DFT results

Crystal	Symmetry	Case	experimental value	Method	Remark	Result
scheelite WSrO4	-	-	formation enthalpy = -1639.7 kJ/mol (tetragonal, 298 K)	vdW-DF2	-	formation energy from the elements -3.1 eV atom⁻¹
InPS4	I-4	r²SCAN-relaxed geometry	band gap = 3.44 eV	G0W0 from PBE	-	calculated min. direct gap 3.87 eV
Rh2Lu Laves phase	-	-	-	rev-vdW-DF2	-	magnetic moment 0.0 μB per atom
ZrGeO4	I41/a	-	a = 4.866, c = 10.55 Å	rVV10	-	a-axis length 4.940 Å; cell parameter along the c axis 10.735 Å
A15 GaV3	-	-	-	vdW-DF3-opt2	-	local spin moment on V 0.00 Bohr magnetons
rock-salt CaS	Fm-3m	-	highest zone-centre phonon = 229 cm⁻¹ (single crystal, infrared reflection)	vdW-DF-cx	without LO-TO splitting	highest phonon wavenumber at q = 0 (without LO–TO splitting) 234 cm^-1
Pb3Sc5	P63/mcm	-	a = 8.467, c = 6.158 Å (diffraction)	vdW-DF3-opt2	-	a-axis length 8.480 Å; cell parameter along the c axis 6.127 Å
C15 Pt2Gd	-	-	a = 7.635 Å (MgCu2 type, X-ray diffraction)	DFT (PBE)	-	a-axis length 7.726 Å
Cu3KS2	C2/m	-	volume = 18.23 Å³/atom (diffraction)	HSE06 hybrid DFT	-	mean atomic volume 18 Å3/atom
Pb5S2I6	C2/m	-	-	HSE06+D3	-	formation energy from the elements -0.7 eV atom⁻¹
D024 Ni3Ti	-	-	-	vdW-DF2	-	B0 162 GPa
perovskite ScGdO3	-	-	-	r2SCANh	-	calculated min. direct gap 5.85 eV